DFT results

[DFT (PBEsol)] MgPbO₂ [P4/nmm], under uniaxial strain of -0.8% in the [001] direction (remark: without LO-TO splitting): highest Γ-point phonon frequency = 642 cm⁻¹
[vdW-DF-C09] orthorhombic tridymite (SiO₂) [C222₁] (remark: doubtful: it includes the strain energy of another functional's geometry): formation energy = -2.7 eV atom⁻¹; vs expt.: SiO2 (α-quartz): formation enthalpy -910.7 kJ/mol, or -3.146 eV/atom (298 K, assessed for consistency with phase equilibria)
[HSE06@PBE] ordered Hf₀.₅Zr₀.₅Se₂ [P2₁/m]: calculated smallest direct gap = 1.632 eV
[DFT (PBEsol)] Pt₇NiGe₄Si₄ [Pm] (remark: doubtful: it includes the strain energy of another functional's geometry): formation energy = -0.6 eV atom⁻¹
[DFT (PBEsol)] GaSb [F-43m], on the lattice of InSb: longitudinal wave velocity of the polycrystalline aggregate = 3.166 km/s, isotropic aggregate VS = 2.184 km/s, Debye temperature ΘD from the average sound velocity = 217.1 K; vs expt.: unstrained GaSb (zincblende, F-43m): Debye temperature 266 K (300 K)
[DFT (PBE)] BaSrCr2O6 [Fm-3m], +3% biaxial strain in the (001) plane: calculated energy gap = 0.0 eV
[RPBE] Cs₂TlLaCl₆ [Fm-3m]: formation energy = -2.2 eV atom⁻¹
[LDA (VWN)] Cs2Pb2Cl3Br3 [Cm]: calculated smallest direct gap = 1.542 eV; vs expt.: CsPbBr1.5Cl1.5 (alloy, Pnma): band gap 2.6 eV (diffuse reflectance)
[MACE-MPA-0 (machine-learned potential)] alpha-Ti, -1% (0001) biaxial strain (remark: without LO-TO splitting): highest Γ-point phonon frequency = 121 cm⁻¹
[MACE-MPA-0 (machine-learned potential)] ScGaO₃ [P6₃/mmc], under uniaxial strain of +1% in the [0001] direction: strain energy per atom = 0.558 meV atom⁻¹, longitudinal stress in uniaxial tension (+) or compression (−) = 1.565 GPa
[PET-OMAD-S (machine-learned potential)] ordered Ge₀.₂₅Si₀.₇₅O₂ [C2], -1.2% (001) biaxial strain: volume = 14 Å³/atom
[HSE06 hybrid DFT] BiGe2GaSe5 [P3m1]: calculated energy gap = 0.6 eV
[DFT (PBE)] Ba₂TiTaO₆ [P4/mmm]: cell parameter a = 4.068 Å, cell length c = 8.159 Å, mass per unit volume = 7.372 g/cm3, avg. NN distance rNN = 2.181 Å, shortest bond length from Ba to its first coordination sphere = 2.802 Å, first-shell Ba bond distance (max.) = 2.961 Å
[MACE-MPA-0 (machine-learned potential)] SnTaS₂Se₂ [P3m1] (remark: doubtful: it includes the strain energy of another functional's geometry): formation energy = -0.4 eV atom⁻¹
[r2SCAN meta-GGA] MoTe₂, sheet: average in-plane Young's modulus Y2D = 82.06 N/m
[AM05] ZnSiO₃ [C2/m], uniaxial [010] strain of -2.25%, laterally clamped: electron effective mass = 0.35 m0
[PET-OMat-S (machine-learned potential)] Cu₂NiSn [F-43m]: modulus of rigidity (Hill average) = 27.02 GPa, isotropic Young's modulus in the Voigt–Reuss–Hill (VRH) scheme = 75.74 GPa, elastic stiffness c11 = 133.7 GPa, elastic stiffness c12 = 125.2 GPa, elastic stiffness c44 = 71.04 GPa, Poisson's ratio from the Hill-averaged bulk and shear moduli = 0.401
[DFT (PBE)] ZrTaCSi [R3m], under 4 GPa pressure: volume = 15 Å³/atom
[DFT (PBE)] Ag₂PbSnSe₄ [I-4], [110]–[001] shear strain: +3.38%: avg. NN distance rNN = 2.661 Å, shortest bond length from Se to its first coordination sphere = 2.583 Å, first-shell Se bond distance (max.) = 3.012 Å
[r2SCAN+D3(BJ)] alpha-BeCl₂ [Ibam], +1.2% (001) biaxial strain: volume = 22 Å³/atom; vs expt.: unstrained BeCl2 (Ibam): volume 22.58 Å³/atom (diffraction)
[DFT (PBE)] LiCNi₃ [Pm-3m], at the lattice parameters of MgCNi₃: net spin moment = 0.1 Bohr magnetons per atom
[RPBE+SOC] Ti₃Se₄Te₂, sheet (remark: doubtful): E_vac − EF = 5.3 eV
[vdW-DF-cx] hcp Mg [P63/mmc], -2.4% biaxial strain in the (11-20) plane: volume = 22 Å³/atom; vs expt.: unstrained Mg (P63/mmc): volume 23.79 Å³/atom (diffraction)
[MACE-MPA-0 (machine-learned potential)] CSi3 [R3m]: volume = 15 Å³/atom